Simulation summary

Na2Ti3O7 in P21/m was studied in AM05 (remark: without LO-TO splitting), where its highest optical phonon frequency at Γ equals 885 cm^-1.

Within rVV10, rock-salt SrO in Fm-3m (remark: without LO-TO splitting) is found to have a highest optical phonon frequency at Γ of 211 cm^-1. Experiment gives it a highest zone-centre phonon of 224 cm⁻¹.

CdSiP2 in I-42d was studied in rVV10 (remark: without LO-TO splitting), where its highest optical phonon frequency at Γ equals 452 cm^-1.

rocksalt EuS was studied in r²SCAN (remark: without LO-TO splitting), where its highest optical phonon frequency at Γ equals 196 cm^-1. Experimentally, it has a zone-centre TO phonon of 178.4 cm⁻¹ (cubic, IR measurement).

Within RPBE, rutile ZnF2 (remark: without LO-TO splitting) is found to have a highest optical phonon frequency at Γ of 454 cm^-1. In the lab, it shows a highest zone-centre phonon of 522 cm⁻¹ (rutile, single crystal, B2g mode).

Within PET-MAD, harmonic, on a structure that the potential relaxed and DFT didn't, covellite CuS in P6_3/mmc (remark: without LO-TO splitting) is found to have a highest optical phonon frequency at Γ of 440 cm^-1. When CuS (hexagonal covellite, P63/mmc) is measured, the highest zone-centre phonon is 474.6 cm⁻¹ (powder, nanostructure, Raman spectroscopy).

perovskite KTaO3 was studied in BLYP (remark: without LO-TO splitting), where its highest optical phonon frequency at Γ equals 493 cm^-1. Experiment gives it a highest zone-centre phonon of 546 cm⁻¹ (single crystal, 300 K, hyper-Raman scattering).

Within optB86b-vdW, sodium chloride (NaCl) (remark: without LO-TO splitting) is found to have a highest optical phonon frequency at Γ of 174 cm^-1. When NaCl (Fm-3m) is measured, the highest zone-centre phonon is 164 cm⁻¹ (film, far-infrared transmission).

CsCl-type CsBr in Pm-3m was studied in HSEsol (remark: without LO-TO splitting), where its highest optical phonon frequency at Γ equals 70 cm^-1. In experiments on it, the highest zone-centre phonon is 76.39 cm⁻¹ (measured phonon dispersion).

Within revTPSS, orthorhombic PdSe2 in Pbca (remark: without LO-TO splitting) is found to have a highest optical phonon frequency at Γ of 256 cm^-1. In the lab, it shows a highest zone-centre phonon of 271.5 cm⁻¹ (orthorhombic puckered pentagonal layered, 300 K, Raman).

La2Hf2O7 pyrochlore was studied in PBEsol, harmonic, on the crystal relaxed again in that (remark: without LO-TO splitting), where its highest optical phonon frequency at Γ equals 747 cm^-1. In experiments on it, the highest zone-centre phonon is 755 cm⁻¹ (pyrochlore, powder, highest Raman-active mode, F2g, Raman spectroscopy).

hcp Mg was studied in r2SCAN, harmonic (remark: without LO-TO splitting), where its highest optical phonon frequency at Γ equals 264 cm^-1. As measured, it has a highest zone-centre phonon of 7.23 THz (hcp, 290 K, Γ3+ mode, from force-constant fit to measured phonon data).

KI in Fm-3m was studied in PET-OMAD, harmonic, on a structure that the potential relaxed and DFT didn't (remark: without LO-TO splitting), where its highest optical phonon frequency at Γ equals 93 cm^-1. In the lab, KI (Fm-3m) shows a highest zone-centre phonon of 101 cm⁻¹ (film, far-infrared transmission).

Within rev-vdW-DF2, B1 YbTe (remark: without LO-TO splitting) is found to have a highest optical phonon frequency at Γ of 120 cm^-1. As measured, it has a zone-centre TO phonon of 98 cm⁻¹ (IR).

Nd2Zr2O7 in Fd-3m was studied in HSE06+D3 (remark: without LO-TO splitting), where its highest optical phonon frequency at Γ equals 780 cm^-1.

trigonal cesium hafnium fluoride (Cs2HfF6) in P-3m1 was studied in revTPSS (remark: without LO-TO splitting), where its highest optical phonon frequency at Γ equals 577 cm^-1.

Within BLYP, AlSb in F-43m (remark: without LO-TO splitting) is found to have a highest optical phonon frequency at Γ of 290 cm^-1. Measurements on it find a highest zone-centre phonon of 319 cm⁻¹ (infrared reststrahlen reflectivity).

ε-FeSi was studied in OFR2 (remark: without LO-TO splitting), where its highest optical phonon frequency at Γ equals 483 cm^-1. Measurements on it find a highest zone-centre phonon of 454 cm⁻¹ (cubic B20, single crystal, 4 K, far-infrared reflectivity).

zincblende AlP in F-43m was studied in r²SCAN (remark: without LO-TO splitting), where its highest optical phonon frequency at Γ equals 439 cm^-1. In the lab, it shows a zone-centre TO phonon of 54.6 meV (300 K).

spinel ZnGa2O4 in Fd-3m was studied in HSE06+D3 (remark: without LO-TO splitting), where its highest optical phonon frequency at Γ equals 735 cm^-1. In the lab, ZnGa2O4 (Fd-3m) shows a highest zone-centre phonon of 706 cm⁻¹ (powder, Raman).

Within LDA, pyrophanite (MnTiO3) in R-3 (remark: without LO-TO splitting) is found to have a highest optical phonon frequency at Γ of 627 cm^-1. When it is measured, the highest zone-centre phonon is 684 cm⁻¹ (ilmenite, ceramic, 300 K, Raman spectroscopy).

Within optB88-vdW, chalcopyrite CuFeS2 (remark: without LO-TO splitting) is found to have a highest optical phonon frequency at Γ of 362 cm^-1.

cubic magnesium silicide (Mg2Si) in Fm-3m was studied in rev-vdW-DF2 (remark: without LO-TO splitting), where its highest optical phonon frequency at Γ equals 275 cm^-1. In experiments on Mg2Si (Fm-3m), the highest zone-centre phonon is 267 cm⁻¹ (at 300 K).

Within vdW-DF3-opt2, zinc telluride (ZnTe) (remark: without LO-TO splitting) is found to have a highest optical phonon frequency at Γ of 175 cm^-1. As measured, it has a highest zone-centre phonon of 177 cm⁻¹ (zinc blende, single crystal, 300 K, off-resonance Raman).